potassium gadolinium bromide (K2GdBr5) (space group Pnma, no. 62) | an estimate of Ce³⁺'s light (r²SCAN+U ΔSCF and a learned potential's force constants, scaled to measurement) | estimated Ce³⁺ 5d→4f emission energy 3.48 eV
Gd3Si6N11 (space group P4bm, no. 100) | an estimate of Ce³⁺'s light (PBEsol ΔSCF and a learned potential's force constants, scaled to measurement) | estimated Ce³⁺ 5d→4f emission energy 2.01 eV
lithium lanthanum aluminum oxide (Li2LaAlO4) (space group P3121, no. 152) | an estimate of Ce³⁺'s light (r²SCAN+U ΔSCF and a learned potential's force constants, scaled to measurement) | estimated Ce³⁺ 5d→4f emission energy 2.71 eV
rubidium gadolinium scandium oxide (Rb2GdScO4) (space group P2/m, no. 10) | an estimate of Ce³⁺'s light (r²SCAN+U ΔSCF and a learned potential's force constants, scaled to measurement) | estimated Ce³⁺ 5d→4f emission energy 1.66 eV
cesium strontium bromide (space group Pnma, no. 62) | an estimate of Ce³⁺'s light (r²SCAN+U ΔSCF and a learned potential's force constants, scaled to measurement) | estimated Ce³⁺ 5d→4f emission energy 3.47 eV
CaLaAlSiN4 (space group P21, no. 4) | an estimate of Ce³⁺'s light (PBEsol ΔSCF and a learned potential's force constants, scaled to measurement) | estimated Ce³⁺ 5d→4f emission energy 2.83 eV
BaMg3GeN4 (space group I4/m, no. 87) | an estimate of Ce³⁺'s light (r²SCAN+U ΔSCF and a learned potential's force constants, scaled to measurement) | estimated Ce³⁺ 5d→4f emission energy 2.02 eV
LaLuB2O6 (space group P21/c, no. 14) | an estimate of Ce³⁺'s light (r²SCAN+U ΔSCF and a learned potential's force constants, scaled to measurement) | estimated Ce³⁺ 5d→4f emission energy 3.13 eV
Li2SrSiO4 (space group P3121) | an estimate of Ce³⁺'s light (PBEsol ΔSCF and a learned potential's force constants, scaled to measurement) | estimated Ce³⁺ 5d→4f emission energy 3.04 eV
Na11La3H8O6 (space group Cmmm, no. 65) | an estimate of Ce³⁺'s light (PBEsol ΔSCF and a learned potential's force constants, scaled to measurement) | estimated Ce³⁺ 5d→4f emission energy 2.18 eV
Sr6MgHf(BO3)6 (space group R-3) | an estimate of Ce³⁺'s light (r²SCAN+U ΔSCF and a learned potential's force constants, scaled to measurement) | estimated Ce³⁺ 5d→4f emission energy 3.45 eV
sodium lithium calcium iodide (NaLiCaI4) (space group Pnma, no. 62) | an estimate of Ce³⁺'s light (r²SCAN+U ΔSCF and a learned potential's force constants, scaled to measurement) | estimated Ce³⁺ 5d→4f emission energy 3.12 eV
LaLu(CN2)3 (space group R3c, no. 161) | an estimate of Ce³⁺'s light (r²SCAN+U ΔSCF and a learned potential's force constants, scaled to measurement) | estimated Ce³⁺ 5d→4f emission energy 3.19 eV
SrAlSiN3 (space group Cc, no. 9) | an estimate of Ce³⁺'s light (PBEsol ΔSCF and a learned potential's force constants, scaled to measurement) | estimated Ce³⁺ 5d→4f emission energy 2.53 eV
cesium sodium yttrium iodide (Cs2NaYI6) (space group P21/c, no. 14) | an estimate of Ce³⁺'s light (PBEsol ΔSCF and a learned potential's force constants, scaled to measurement) | estimated Ce³⁺ 5d→4f emission energy 3.27 eV
NaGd2Al3Si2O12 (space group I41/acd, no. 142) | an estimate of Ce³⁺'s light (r²SCAN+U ΔSCF and a learned potential's force constants, scaled to measurement) | estimated Ce³⁺ 5d→4f emission energy 2.37 eV